| formula | space group | system | method | remark | result | expt. |
|---|---|---|---|---|---|---|
| gallium scandium nitride Ga5ScN6 | P3m1, No. 156 | - | PBE | - | hole mass (harmonic mean over directions) 0.539 m_e; shear modulus (Hill average) 79.80 GPa; Young's modulus (Hill average) 205.8 GPa; elastic constant C11 293.8 GPa; elastic constant C12 106.2 GPa | - |
| Pt3CoGeSi3 | Pm, No. 6 | (010) biaxial strain, ε = +2% | vdW-DF-cx | - | density of states within about 0.2 eV of the Fermi level 0.297 states/eV per atom; energy relative to the unstrained cell 7.421 meV/atom; mean in-plane stress, positive in tension 3.927 GPa | - |
| lithium vanadium niobium oxide Li2VNbO6 | Amm2, No. 38 | - | SevenNet-0 (machine-learned potential) | - | volume 14 Å³/atom | - |
| Sn2Zn4SiGeO12 | R3, No. 146 | - | PBE | - | lattice constant a 5.168 Å; lattice constant c 27.21 Å; density 6.268 g/cm³; mean distance to the nearest neighbour 1.924 Å; shortest distance from Zn to its first shell of neighbours 1.987 Å; longest distance from Zn to its first shell of neighbours 2.026 Å | - |
| PtNi3SiGe3 | Pm | -2.4% biaxial strain in the (001) plane | PBEsol | - | longest distance from Ge to its first shell of neighbours 2.754 Å; strain normal to the (001) plane 2.929 % | - |
| W2NbGe3Si3 | I4mm, No. 107 | (100) biaxial strain, ε = +2% | r²SCAN | - | calculated band gap 0.0 eV | - |
| indium gallium phosphide In4GaP5 | Imm2, No. 44 | +3% [001] uniaxial strain, lateral dimensions fixed | PBE+D3(BJ) | - | calculated band gap 0.6 eV | unstrained Ga0.2In0.8P (alloy, F-43m): band gap 1.54 eV (single crystal, 300 K, direct, absorption) |
| GeSb2Se4 | - | isolated sheet | SCAN | doubtful | electron affinity 5.7 eV | - |
| BaSO3 | P2_1/m, No. 11 | - | SevenNet-0 (machine-learned potential) | - | lowest optical phonon at the zone centre (negative if imaginary) 63.77 cm⁻¹ | - |
| HfTiO4 | P-4m2 | on the lattice of HfZrO4 | PBEsol | - | mean distance from the Ti site to its 4 nearest neighbours 1.978 Å | - |
| cesium titanium chloride CsTiCl3 | P6_3/mmc, No. 194 | (0001) biaxial strain, ε = -1% | PET-OMat-S (machine-learned potential) | - | volume 28 Å³/atom | - |
| PVO4 | Cmmm, No. 65 | (001) biaxial strain, ε = +2.4% | PBEsol | - | lattice constant a 6.312 Å; lattice constant b 6.414 Å; lattice constant c 2.623 Å; density 4.564 g/cm³; mean distance to the nearest neighbour 1.757 Å; shortest distance from O to its first shell of neighbours 1.697 Å | - |
| AlAgAs2P2 | C2, No. 5 | pressure: 1 GPa | WC | - | calculated band gap 0.9 eV | - |
| lithium niobium oxide LiNbO2 | P6_3/mmc, No. 194 | pressure: 1.5 GPa | LDA | - | hole mass (harmonic mean over directions) 0.605 m_e | - |
| zirconium nickel silicide ZrNiSi4 | R-3m, No. 166 | - | MACE-MPA-0 (machine-learned potential) | - | bulk modulus 107 GPa | - |
| aluminum copper gallium oxide AlCu2GaO4 | P-3m1, No. 164 | - | PBEsol | - | shear modulus (Hill average) 70.61 GPa; Young's modulus (Hill average) 186.6 GPa; elastic constant C11 267.9 GPa; elastic constant C12 82.55 GPa; elastic constant C13 102.5 GPa | - |
| Ru-Pt compound Ru3Pt | Pm-3m, No. 221 | in the unit cell of Fe3Pt | PBEsol | - | mean distance to the nearest neighbour 2.594 Å; mean distance from the Ru site to its 12 nearest neighbours 2.594 Å | - |
| lithium yttrium gallium selenide Li4Y3GaSe8 | R3m, No. 160 | - | PBE | - | density 3.638 g/cm³; mean distance to the nearest neighbour 2.547 Å; lattice constant a 8.765 Å; lattice constant c 20.50 Å; mean distance from the Y site to its 4 nearest neighbours 2.740 Å | - |
| SnSi2Ge3 | Imm2, No. 44 | ε_[010] = -2%, uniaxial | SevenNet-l3i5 (machine-learned potential) | - | lowest optical phonon at the zone centre (negative if imaginary) 74.18 cm⁻¹ | - |
| tungsten phosphide WP2 | Pa-3, No. 205 | - | PBEsol | - | volume 17 Å³/atom | WP2 (Cmc21): volume 14.64 Å³/atom (diffraction) |
| SnGeSi8 | R3m | - | GFN1-xTB (tight binding) | - | volume 23 Å³/atom | - |
| Hg2SSe | P3m1 | - | PBE | - | volume 29 Å³/atom | - |
| BaMnSb2 | I4/mmm | -1.2% biaxial strain in the (001) plane | PBE | not the ground state | density of states within about 0.2 eV of the Fermi level 0.773 states/eV per atom; spin polarisation near the Fermi level -26.78 %; largest spin moment on one atom 3.851 μB; energy relative to the unstrained cell 2.076 meV/atom; mean in-plane stress, positive in tension -0.913 GPa | BaMnSb2 (I4/mmm): ordered moment 3.95 μB (for Mn, at 4 K, by neutron diffraction, on a single crystal) |
| Mg4HfTiSe8 | P2221 | - | r²SCAN | - | density 4.700 g/cm³; mean distance to the nearest neighbour 2.568 Å; lattice constant a 7.850 Å; lattice constant b 7.850 Å; lattice constant c 10.96 Å; mean distance from the Se site to its 4 nearest neighbours 2.646 Å | - |